With r²SCAN, we obtain for a Ti₂Si₃(111) slab (Fmmm) a work function of 4.28 eV.

With r²SCAN, we obtain for Tb₄Pt₃Cu (Pm) a formation energy of -1.13 eV per atom.

Calculations on β-FeSe (P4/nmm) with r2SCAN+rVV10 yield a volume of 21.0 Å³ per atom. In experiments on it, the volume is 19.68 Å³/atom (293 K, diffraction).

Calculations on Cr₃BO₆ (Pnma) with r²SCAN yield a shear modulus of 123 GPa and a Young's modulus of 310 GPa.

Calculations on Ba₄InTaO₈ (Cmmm) with r²SCAN yield a shear modulus of 53 GPa and a Young's modulus of 137 GPa.

Calculations on a neutral Cd monovacancy in Y₁₁Pd₄Cd₉ (Cmmm) with r²SCAN yield a change of the net moment by a vacancy of 0.00 μB.

With r²SCAN, we obtain for a S interstitial in low tridymite (SiO₂) (Cc) a volume that one added S atom takes up of 37.4 Å³ and a change of the cell's net moment with one S atom added of 0.00 μB.

With r²SCAN, we obtain for a CdSb₂O₆(0001) slab (P3̄1m) a surface energy of 0.74 J/m².

Calculations on SrPt₂As₂ (P2₁/c) with r²SCAN yield a volume of 20.0 Å³ per atom.

Calculations on Ca7Sn16NbO32 (Cm) with r²SCAN yield a formation energy of -2.02 eV per atom.

With r²SCAN, we obtain for BaAuSb (P6₃/mmc) a density of 8.06 g/cm³, an energy above competing phases of -127 meV/atom, a cohesive energy of 3.75 eV/atom and a states at Fermi level of 0.03 per eV per atom.

Calculations on the (102) surface of Ac2Ir (Pnma) with r²SCAN yield a surface energy of 0.56 J/m².